Computed values

compound & space group & measured & functional & result \\
\hline
CaLaPt2In4 & Amm2 & - & DFT-r2SCAN & number of electrons in occupied 5d states per La atom 2.2; DOS-weighted average of E − EF over occupied La 5d states -2.71 eV; number of electrons in occupied 4f states per La atom 0.2; DOS-weighted average of E − EF over occupied La 4f states -1.97 eV; number of electrons in occupied 5d states per Pt atom 9.0; DOS-weighted average of E − EF over occupied Pt 5d states -3.44 eV \\
Cs4NpF10 & I4/m & - & DFT-HSE06 & calculated minimum vertical gap between the valence and conduction bands 1.70 eV \\
KNiPS4 & P4_2/mnm & - & r²SCAN+rVV10 & number of electrons in occupied 3p states per K atom 6.0; occupied K 3p band center relative to the valence band maximum -13.51 eV; number of electrons in occupied 3d states per Ni atom 8.8; occupied Ni 3d band center relative to the valence band maximum -1.09 eV; number of electrons in occupied 3p states per P atom 2.8; number of electrons in occupied 3p states per S atom 4.6 \\
Ni4Pt4Cu5 & I4/m & - & DFT-r2SCAN & DOS at EF 0.73 per eV per atom \\
Na2Mg5(PO4)4 & P-1 & - & DFT-r2SCAN & number of electrons in occupied 3p states per P atom 1.0; occupied P 3p band center relative to the valence band maximum -4.97 eV; number of electrons in occupied 2p states per O atom 5.2; occupied O 2p band center relative to the valence band maximum -2.68 eV \\
Cs2Cu(SO4)2·6H2O & P21/c & refractive index 1.5153 (at 589 nm, greatest principal value, 298 K), size of the birefringence 0.0105 (monoclinic Tutton's salt, single crystal, at 589 nm) & r²SCAN shifted to the HSE06 gap & zero-frequency electronic refractive index 1.48; ε_inf 2.20; refractive index at a wavelength of 589 nm 1.49; long-wavelength birefringence 0.010; optical birefringence at 589 nm 0.010; Abbe value 95 \\
C14H32Br6P2Se & P-1 & - & r²SCAN+rVV10 & number of electrons in occupied 2p states per C atom 3.3; number of electrons in occupied 1s states per H atom 0.6; occupied H 1s band center relative to the valence band maximum -5.79 eV; number of electrons in occupied 3p states per P atom 2.6; number of electrons in occupied 4p states per Se atom 3.8; occupied Se 4p band center relative to the valence band maximum -2.71 eV \\
TaRhGa & P6_3/mmc & - & DFT-r2SCAN & reflectivity for light of wavelength 450 nm 58 %; reflectivity for light of wavelength 550 nm 55 %; reflectivity for light of wavelength 633 nm 57 %; reflectivity for light of wavelength 650 nm 58 % \\
In3Se & Imm2 & - & r²SCAN+rVV10 & unscreened intraband plasma energy 5.50 eV; unscreened plasma energy (minimum over polarisation directions) 4.20 eV; lowest-energy plasmon 12.31 eV; solar energy absorption of an opaque layer 38 %; visible light transmission (VLT) through a 10 nm film 19 %; width of the hyperbolic frequency range 0.00 eV \\
Nb2Se2IBr & Imm2 & - & r²SCAN+rVV10 & mean Bader charge on niobium atoms 1.34 e; mean Bader charge on selenium atoms -0.78 e; mean Bader charge on iodine atoms -0.49 e; mean Bader charge on bromine atoms -0.62 e \\
BaAu2Al2 & I4/mmm & - & DFT-r2SCAN & width of the hyperbolic frequency range 0.00 eV; average interband contribution to Im(ε) in the 800–2500 nm range 32 \\
FeTaMoO6 & P4_2nm & - & r²SCAN+U & B/G 2.41; longitudinal wave velocity 6.75 km s⁻¹; shear sound velocity 3.49 km s⁻¹; Debye sound velocity vD 3.90 km s⁻¹; Debye temperature (ΘD) 516 K; lower limit of lattice thermal conductivity 1.5 W m-1 K-1 \\
C9H19BN4O5 & Cc & - & r²SCAN+rVV10 & effective mass of conduction electrons along a direction inclined 7° to the reciprocal lattice vector a* 0.94 m0; electron effective mass along b 0.95 m0; effective electron mass at 7° to the c direction 2.2 m0 \\
LaMgCuGe2 & I-4m2 & - & DFT-r2SCAN & Re(ε) at 633 nm 9.1; imaginary part of the dielectric constant at a wavelength of 633 nm 19 \\
Ba2AgGa4Sn3 & P-4m2 & - & DFT-r2SCAN & width of the hyperbolic frequency range 0.00 eV; average interband contribution to Im(ε) in the 800–2500 nm range 36 \\
HoZnIn & P6_3/mmc & - & DFT-r2SCAN & mean Bader basin volume V_Bader of Ho 18.2 Å^3; mean Bader basin volume V_Bader of Zn 20.2 Å^3; mean Bader basin volume V_Bader of In 27.9 Å^3 \\
DyCu4Al8 & I4/mmm & - & DFT-r2SCAN & enthalpy of formation -0.34 eV per atom \\
MoPt6In & P4/mmm & - & DFT-r2SCAN & magnetisation μ0M 0.10 T; spin polarisation P(EF) 52 % \\
hydrogen iodide (HI) & C2/c & - & r²SCAN+rVV10 & enthalpy of formation 0.01 eV per atom \\
MgTa5C6 & C2/m & - & DFT-r2SCAN & bulk modulus B 300 GPa \\
Sr2Pd2Au & Immm & - & DFT-r2SCAN & second-order elastic constant C11 117 GPa; second-order elastic constant C12 72.7 GPa; second-order elastic constant C13 32.7 GPa; second-order elastic constant C22 102 GPa; second-order elastic constant C23 40.6 GPa; second-order elastic constant C33 96.0 GPa \\
LuZn3As3 & P6_3/mmc & - & r²SCAN shifted to the HSE06 gap & calculated absorption onset energy minus bandgap 1.12 eV; direct absorption onset at α = 10 μm⁻¹ 2.33 eV; absorption coefficient at 589 nm from direct transitions 5.0 per μm; photovoltaic efficiency limit of a 0.5 μm film from direct optical transitions 7.8 % \\
SrZn2P2 & P-3m1 & band gap 1.7 eV (powder, diffuse reflectance) & GW (G0W0@r²SCAN) & calculated band gap 1.67 eV \\
SrCeAgSe2S & Cmcm & - & r²SCAN+rVV10 & principal component of the electric field gradient at the silver site 1.77 ×10²¹ V/m²; EFG asymmetry (Ag) 0.52; principal component of the electric field gradient at the strontium site -2.55 ×10²¹ V/m²; EFG asymmetry (Sr) 0.35; absolute value of eQV_zz/h at the strontium nucleus 18.8 MHz; max. NQR freq. (Sr) 3.10 MHz \\